Formula  Symmetry  Case  Theory  Result  experiment
SrCa2LaNi  P4/mmm  -2.25% biaxial strain in the (100) plane  vdW-DF-cx  electronic density of states near the Fermi level (within about 0.2 eV) 0.776 states/eV per atom; E(ε) − E(0) 7.457 meV/atom; half-trace of the in-plane stress tensor (compression negative) -1.616 GPa  -
Ag2Al2TeSe3  C2  -  DFT-PBEsol  mean atomic volume 25.4 Å3/atom  -
Cu2MgSiSe2Te2  C2  -  PET-OMat-S (machine-learned potential)  formation enthalpy -0.39 eV atom⁻¹  -
TiRu2RhAl2  Cmmm  +2.4% uniaxial strain along [010], other dimensions held  MACE-MPA-0 (machine-learned potential)  E(ε) − E(0) 9.214 meV/atom; applied uniaxial stress (σ > 0 for tension) 8.546 GPa  -
LiAgCl2  P-4m2  -  DFT-r2SCAN  hole conductivity effective mass (directional harmonic mean) 1.908 mₑ  -
Al3Ge  Fm-3m  -  HSE03  mean atomic volume 17.4 Å3/atom  -
CaF2-type platinum dialuminide  -  -  BEEF-vdW  mean atomic volume 17.6 Å3/atom  volume = 17.20 Å³/atom (diffraction)
InSn  Pm-3m  -  DFT-r2SCAN  cell length a 3.778 Å; density 7.190 g/cm^3; mean NN distance 3.272 Å  -
MgCd2Se2Te  Imm2  -  DFT-HSE06  density 4.893 g/cm^3; mean NN distance 2.639 Å; cell length a 4.414 Å; lattice parameter b 13.20 Å; lattice parameter c 6.231 Å; ⟨d⟩ from the Cd site to its 4 NNs 2.712 Å  -
BaPdBiO6  P312  -  DFT-PBEsol  electronic density of states near the Fermi level (within about 0.2 eV) 0.960 states/eV per atom; GH 29.07 GPa; isotropic Young's modulus in the Voigt–Reuss–Hill (VRH) scheme 78.17 GPa; elastic constant C11 154.3 GPa; elastic constant C12 95.18 GPa; elastic constant C13 53.76 GPa  -
NaYRuH6  F-43m  -2.4% biaxial strain in the (111) plane  WC  calculated direct band gap 2.525 eV  -
ScAgGa2  Fm-3m  -  DFT-PBEsol  formation enthalpy -0.36 eV atom⁻¹  -